formula & space group & system & measured & method & remark & mean atomic volume [A^3/atom] \\
\hline
CaAg2Ge & R-3m & - & - & PET-OMAD-S (machine-learned potential) & - & 20.6 \\
Pd2Te2IBr3 & #6 & - & - & rVV10 & - & 28.4 \\
KYSeS & #12 & - & - & vdW-DF2 & - & 29.4 \\
Ba2IrZnN & #123 & - & - & DFT-HSE06 & - & 25.4 \\
tin sesquisulfide (Sn2S3) & #164 & - & Sn2S3 (Pnma): volume 23.34 Å³/atom (diffraction) & rVV10 & - & 24.2 \\
silicon ditelluride (SiTe2) & #14 & - & - & r²SCAN+D3(BJ) & - & 33.7 \\
Mg3TaN3 & #63 & under biaxial strain of +1% in the (100) plane & - & DFT-PBEsol & - & 13.1 \\
MoNb5N6 & #189 & - & - & r²SCAN+D3(BJ) & - & 10.4 \\
Sr4SbCl5 & #71 & - & - & DFT-r2SCAN & - & 32.7 \\
Hf2S2SeTe & #156 & - & - & DFT (LDA) & - & 22.9 \\
BaS2O6 & #146 & - & - & rVV10 & - & 19.6 \\
Rb2PoCl6 & #225 & - & - & PBEsol+SOC & - & 30.6 \\
Al4Sb3As & #166 & P = 1.5 GPa & - & DFT-r2SCAN & - & 21.7 \\
Ba4Zn2Sb3P & #8 & - & - & DFT-r2SCAN & - & 34.3 \\
HfMoP & P-62m & - & - & DFT (LDA) & - & 15.1 \\
Cu2MgSiO4 & #12 & - & - & PBE0 & - & 10.2 \\
lanthanum oxytelluride (La2O2Te) & #164 & - & La2O2Te (I4/mmm): volume 22.26 Å³/atom (diffraction) & TM & - & 22.3 \\
MnRh2Ga & #225 & uniaxial strain ∥ [001]: +0.75% & - & BEEF-vdW & - & 14.1 \\
LaCuGa2Al & #119 & - & - & DFT-HSE06 & - & 19.4 \\
Ni5Al3 & #65 & - & - & DFT-HSE06 & - & 11.3 \\
Lu2S & #186 & - & - & DFT-r2SCAN & - & 23.4 \\
Hf2N2O & I4/mmm & - & - & DFT-PBEsol & doubtful: two programs disagree under PBEsol & 17.2 \\
Fe2AlSi2 & #164 & - & - & r²SCAN+rVV10 & - & 12.2 \\
Hg4SeS2Te & Pm & - & - & HSE12s & - & 29.0 \\